Compound & Space group & Case & measured & Method & Remark & Result \\
\hline
wurtzite CdSe (10$\bar{1}$0) & - & 7.6 Å slab & bulk CdSe (wurtzite, P63mc): band gap = 1.73 eV (at Γ) & LDA & - & computed direct band gap 1.247 eV \\
w-InN (11$\bar{2}$0) & - & 3.6 Å slab & - & PBE+D3(BJ) & - & IP 5.52 eV \\
zinc-blende AlAs & F-43m & (110) surface, 4.0 Å film & bulk AlAs (zincblende, F-43m): smallest direct gap = 3.03 eV (300 K, excitonic gap, photoluminescence) & HSE & - & computed direct band gap 2.981 eV \\
Al$_{2}$GaAs$_{3}$ (100) & I$\bar{4}$m2, no. 119 & 10.1 Å slab & - & GGA-PBE & - & IP 5.18 eV \\
ordered Cd$_{0.25}$Mg$_{0.75}$O & Amm2, no. 38 & Ag replacing Cd (AgCd), 1 out of 4 & - & GGA-PBEsol & - & lattice parameter a 3.295 angstrom; b 7.920 angstrom; c-axis length 8.245 angstrom; average bond length at the dopant site (4 nearest neighbors) 2.185 angstrom; relative variation of the volume per atom -0.435 % \\
SnZnPAs & P3m1, no. 156 & neutral As vacancy (VAs), 36-site supercell & - & GGA-PBEsol & - & average outward relaxation of the first-neighbor shell around the defect -0.176 angstrom; greatest distance moved by any host atom 0.337 angstrom \\
VTi$_{2}$C$_{3}$ (001) & Immm, no. 71 & 9.0 Å slab & - & r²SCAN & doubtful: it includes the strain energy of another functional's geometry & γ$_{surf}$ 3.68 J m⁻² \\
VHfO$_{4}$ & - & (110)-oriented film, t$_{film}$ ≈ 7 Å, surface ∥ parent {100}_tet, S replacing the outermost O & - & GGA-PBE & - & WF 5.97 eV \\
perovskite SnBaO$_{3}$ & - & - & longitudinal speed of sound = 6373 m/s (ceramic, 95% dense, ultrasonic pulse-echo), transverse speed of sound = 3.82 km/s (polycrystal, 95% dense, 295 K, ultrasonic pulse-echo), Debye temperature = 522 K (ceramic, from elastic constants, 95% dense, ultrasonic pulse-echo) & GGA-PBEsol & - & longitudinal wave speed c$_{L}$ in a polycrystal 6.244 km s⁻¹; aggregate shear-wave velocity V$_{S}$ 3.676 km s⁻¹; Debye temperature Θ$_{D}$ from the average sound velocity 501.9 K \\
SnNi$_{2}$Sc$_{2}$ (100) & P4/mbm, no. 127 & 7.0 Å slab & - & r²SCAN & - & WF 3.44 eV \\
PtTiSiGe (100) & Pmn2$_{1}$, no. 31 & 5.5 Å slab & - & r²SCAN & - & DOS within ~0.2 eV of E$_{F}$ 0.714 states/eV per atom \\
SbI$_{3}$F$_{8}$ & P$\bar{1}$, no. 2 & - & - & PBE+D3(BJ) & doubtful & density ρ 4.073 g/cm³; lattice parameter a 5.889 angstrom; b 6.363 angstrom; c-axis length 7.263 angstrom \\
Si$_{6}$C$_{5}$Ge & P1, no. 1 & N replacing C (NC) (site 3 of 5), 1 out of 10 & - & rVV10 & - & DOS within ~0.4 eV of E$_{F}$ 0.123 states/eV per atom \\
Al$_{2}$B$_{3}$As$_{5}$ & Cm, no. 8 & S replacing As (SAs) (site 4 of 5), 1 out of 15 & - & GGA-PBEsol & - & lattice parameter a 6.353 angstrom; b 3.586 angstrom; c-axis length 15.24 angstrom; average bond length at the dopant site (4 nearest neighbors) 2.352 angstrom; relative variation of the volume per atom 0.291 % \\
GaPtLi$_{2}$ (110) & F$\bar{4}$3m, no. 216 & 4.2 Å slab & - & GGA-PBEsol & - & γ$_{surf}$ 0.91 J m⁻² \\
P & Cmce, no. 64 & S on a lattice site (SP), 1 out of 24 & - & r2SCAN+rVV10 & doubtful: it includes the strain energy of another functional's geometry & ΔE$_{sub}$ 0.93 eV \\
AlYO$_{3}$ & R$\bar{3}$c, no. 167 & - & - & GGA-PBEsol & - & computed band gap 5.04 eV \\
Zr$_{6}$CN$_{5}$ & C2/m, no. 12 & - & - & MACE-MPA-0 (machine-learned potential) & - & atomic volume 12.4 Å3/atom \\
Ni$_{2}$SrAs$_{2}$ (100) & I4/mmm, no. 139 & 4.2 Å slab & - & GGA-PBE & - & DOS within ~0.2 eV of E$_{F}$ 0.751 states/eV per atom \\
MoTiSi$_{2}$ (010) & P2$_{1}$/m, no. 11 & 6.0 Å slab & - & GGA-PBEsol & - & γ$_{surf}$ 2.19 J m⁻² \\
ordered Hf$_{0.5}$Zr$_{0.5}$Br$_{4}$ & P2, no. 3 & neutral Br vacancy (VBr) (site 2 of 4), 30 atoms per supercell, pure elements as reference & - & PBE+D3(BJ) & - & defect formation energy 2.93 eV \\
AlGa3P4 & P-43m & - & - & PBE+D4 & - & atomic volume 20.2 Å3/atom \\
ordered In$_{0.2}$Ga$_{0.8}$Sb & Cm, no. 8 & - & - & MACE-MPA-0 (machine-learned potential) & - & Voigt–Reuss–Hill shear modulus 23.73 GPa; Hill-averaged Young's modulus 60.97 GPa \\
NaLiZrMoO6 & R3 & - & - & revTPSS & - & electron effective mass m* 1.60 m0 \\
ordered HgS$_{0.2}$Te$_{0.8}$ & Imm2, no. 44 & - & - & GGA-PBEsol & - & lowest optical-branch frequency at the BZ center (negative for an imaginary mode) 17.86 1/cm \\
CuLiBr$_{2}$ & P$\bar{4}$m2, no. 115 & isolated sheet, 1 ML & - & PBE+D3(BJ) & - & cleavage energy E$_{cl}$ 0.29 J m⁻² \\
Si$_{5}$CGe$_{4}$ (100) & Imm2, no. 44 & 3.7 Å slab & - & GGA-PBEsol & - & computed direct band gap 0.968 eV \\
Zn$_{3}$Cd$_{2}$MgO$_{6}$ & Cm, no. 8 & Sn replacing Cd (SnCd) (site 2 of 2), 1 out of 6 & - & r2SCAN+SOC & doubtful: it includes the strain energy of another functional's geometry & ΔE$_{sub}$ 0.18 eV \\
GeBi$_{2}$S$_{2}$Te$_{2}$ & - & As replacing S (AsS) (6-fold site) in a sheet, 1 out of 8 & - & SevenNet-l3i5 (machine-learned potential) & - & ΔE$_{sub}$ 0.86 eV \\
ordered InP$_{0.6}$Sb$_{0.4}$ (11$\bar{2}$0) & R3m, no. 160 & 4.3 Å slab & - & PBE0 & - & computed direct band gap 2.899 eV \\
ordered PtGe$_{0.5}$Si$_{0.5}$ (010) & P2$_{1}$/m, no. 11 & 5.5 Å slab & - & PET-OMat-S (machine-learned potential) & - & γ$_{surf}$ 1.16 J m⁻² \\
TiCo & - & (110)-oriented film, around 8 angstroms thick, outermost titanium swapped out for platinum & - & LDA & - & computed band gap 0.00 eV \\